Calculated properties

HSE12s predicts that the (001) surface of ErMnO3 (Pnma) (5.2 Å film) has a net spin moment of 1.4 μB per atom.
HSEsol gives Ni3Co (P-6m2) (remark: doubtful: the cells may be in different spin or electronic states, so their differences needn't come from the stated change) a net spin moment of 1.1 μB per atom. Experimentally, Ni3Co (alloy, Fm-3m) has a saturation moment per atom of 0.9625 μB (magnetic induction).
DFT-HSE06 predicts that OsCrKO6 (P312) (remark: not the ground state) has a net spin moment of 0.3 μB per atom.
HSE12 predicts that Ag2Mn2AsS6 (C2/m) (remark: not the ground state) has a net spin moment of 0.6 μB per atom.
AM05 gives a (0001)-cut slab of Fe (film thickness ~8 Å) a net spin moment of 0.4 μB per atom.
DFT-PBEsol predicts that a (110)-cut slab of Cu2RuY8 (approximately 10 Å thick, indexed in the ordered unit cell, with Gd on the outermost Y sites) has a net spin moment of 0.7 μB per atom.
DFT-PBEsol predicts that Al2Cu3Co2(11-20) surface (R3m) (slab thickness = 6.5 Å) has a net spin moment of 0.4 μB per atom.
MS0 predicts that AlCoIr2 (P3m1) has a net spin moment of 0.4 μB per atom.
HSE12 predicts that VSnS4 (P21/c) has a net spin moment of 0.2 μB per atom.
HISS gives the (101) surface of Fe2Ge (I4/mmm) (11.3 Å film) a net spin moment of 2.0 μB per atom.
DFT-r2SCAN predicts that the (001) surface of Ir6CoGa5 (Immm) (19.1 Å film) has a net spin moment of 0.2 μB per atom.
HSE03 gives Zn2MnN3 (Cmc2_1) (remark: not the ground state) a net spin moment of 0.3 μB per atom.
DFT-PBEsol predicts that OsCrTlO6(11-20) surface (P312) (slab thickness = 5.1 Å) has a net spin moment of 0.1 μB per atom.
DFT (LDA) predicts that MnTiHfMg3N6 (C2) has a net spin moment of 0.2 μB per atom.
DFT-PBEsol gives Fe3Ga (Cmcm) a net spin moment of 1.6 μB per atom.
DFT-r2SCAN predicts that In4Ir5Fe(110) surface (P4/mmm) (slab thickness = 8.5 Å) has a net spin moment of 0.5 μB per atom.
DFT-HSE06 predicts that VCs2F4 (I4/mmm) (remark: not the ground state) has a net spin moment of 0.4 μB per atom.
DFT-PBEsol predicts that RuCo4Ni3 (P4/mmm) has a net spin moment of 0.9 μB per atom.
WC predicts that a (001)-cut slab of MnSnAgTe3 (approximately 9 Å thick, indexed in the ordered unit cell, with S on the outermost Te sites) has a net spin moment of 0.7 μB per atom.
DFT-HSE06 predicts that VMnInF6(11-20) surface (P312) (slab thickness = 8.2 Å) has a net spin moment of 0.8 μB per atom.
DFT-HSE06 gives Cu2PtFe(110) surface (P4mm) (slab thickness = 7.6 Å) a net spin moment of 0.9 μB per atom.
BEEF-vdW predicts that NiPd5(110) surface (P4/mmm) (slab thickness = 7.7 Å) has a net spin moment of 0.4 μB per atom.
TASK gives D019 PtCo3(0001) surface (slab thickness = 8.2 Å) a net spin moment of 1.6 μB per atom.
DFT-PBEsol predicts that Fe2LaSi(11-20) surface (R-3m) (slab thickness = 8.1 Å) has a net spin moment of 0.7 μB per atom.
DFT-r2SCAN predicts that V2ZrTe6 (C2/m) has a net spin moment of 0.3 μB per atom.
DFT-r2SCAN predicts that UPO4Cl(001) surface (Cmcm) (slab thickness = 7.0 Å) has a net spin moment of 0.3 μB per atom.
DFT-PBEsol predicts that the (100) surface of Pd2Ni (C2/m) (9.8 Å film) has a net spin moment of 0.5 μB per atom.
MS-B86bl predicts that rock-salt AmP has a net spin moment of 3.0 μB per atom.
DFT-r2SCAN predicts that the (100) surface of MnNi2Zn (I4/mmm) (3.7 Å film) has a net spin moment of 1.2 μB per atom.
DFT-r2SCAN gives RhRb4O4 (C2/m) a net spin moment of 0.3 μB per atom.
DFT-r2SCAN gives the (001) surface of HoB12 (Fm-3m) (3.7 Å film) a net spin moment of 0.2 μB per atom.
DFT-r2SCAN gives the (101) surface of MnRh5In4 (P4/mmm) (9.3 Å film) a net spin moment of 0.5 μB per atom.